Computed values

Cd3HgSTe3 [No. 38] by DFT (r2SCAN) -> volume 32.8 Å³/atom
Cd2MgSeTe2 [No. 8], at 4 GPa by DFT (r2SCAN) -> volume 29.9 Å³/atom
Rb4I3BrF4 [No. 38] by MACE-MPA-0+D3(BJ) (machine-learned potential) -> volume 29.1 Å³/atom
GaAl2Zr6C3 [No. 12], -1% biaxial strain parallel to (001) by PET-OMAD-S (machine-learned potential) -> volume 16.5 Å³/atom
Zn3Ni2PtZr3 [No. 189] by TM -> volume 15.9 Å³/atom
Cr2Ta3 [No. 166] by DFT-PBEsol -> volume 15.1 Å³/atom
KNa2Au3C6 [C2/m] by PET-OMAD-S (machine-learned potential) -> volume 19.9 Å³/atom
RuYNaH6 [No. 216] by MACE-MPA-0 (machine-learned potential) -> volume 9.6 Å³/atom
SrSe [No. 194] by vdW-DF-cx -> volume 30.8 Å³/atom; vs experiment: SrSe (Fm-3m): volume 30.23 Å³/atom (diffraction)
MgMoSe4 [C2/c] by r2SCAN+rVV10 -> volume 24.5 Å³/atom
1T-PtSe2, +1.5% strain applied along the [11-20] axis by r2SCAN+D3(BJ) -> volume 20.9 Å³/atom; vs experiment: unstrained PtSe2 (P-3m1): volume 20.18 Å³/atom (diffraction)
La2BaSe3 [No. 164] by hybrid DFT (HSE06) -> volume 30.4 Å³/atom
CoPdO2 delafossite by TM -> volume 10.3 Å³/atom
PoAlGaO4 [No. 119] by SCAN+rVV10 -> volume 18.8 Å³/atom
PbSi5 [No. 12] by hybrid DFT (HSE06) -> volume 22.8 Å³/atom
In2Cu3Ni [No. 164] by DFT (r2SCAN) -> volume 14.3 Å³/atom
GeSi2 [I41/amd], +2.4% biaxial strain in the (001) plane by PET-OMat-S (machine-learned potential) -> volume 22.0 Å³/atom
BaZnSnSi2 [I-4m2] by r2SCAN+SOC -> volume 23.5 Å³/atom
HgSnAs2 [I-42d] by DFT (LDA) -> volume 27.3 Å³/atom
Al2In3As2Sb3 [No. 44] by DFT (LDA) -> volume 29.0 Å³/atom
GaZnZr [No. 12] by BEEF-vdW -> volume 17.6 Å³/atom
Ga2AlP2As [I-4m2] by PET-OMat-S (machine-learned potential) -> volume 21.8 Å³/atom
AlY4Mg3 [No. 123] by HISS -> volume 26.6 Å³/atom
GaAl3PAs3 [No. 160] by PET-OMAD-S (machine-learned potential) -> volume 22.2 Å³/atom
GaAlB2Sb4 [Cm] by DFT (r2SCAN) -> volume 23.2 Å³/atom
MnFe7 [Fm-3m] by DFT (r2SCAN) -> volume 12.5 Å³/atom
GaMg3La4 [No. 166], at 1 GPa by vdW-DF2 -> volume 30.8 Å³/atom
Al2In3N2Sb3 [No. 160] by MACE-MPA-0 (machine-learned potential) -> volume 24.8 Å³/atom
LiCuInAlTe4 [I-4], +3% uniaxial strain along [110] by DFT (r2SCAN) -> volume 30.4 Å³/atom
orthorhombic InS by PBEsol+D3(BJ) (remark: doubtful: it relaxed to a cell whose proportions differ from the given one's by over 8%) -> volume 21.7 Å³/atom; vs experiment: volume 23.29 Å³/atom (diffraction)
HfBaSb2O8 [No. 12] by SevenNet-0+D3(BJ) (machine-learned potential) -> volume 17.0 Å³/atom
Pt2Si [No. 139], +2% strain applied along the [001] axis by MACE-MPA-0 (machine-learned potential) -> volume 15.7 Å³/atom; vs experiment: unstrained Pt2Si (I4/mmm): volume 15.49 Å³/atom (diffraction)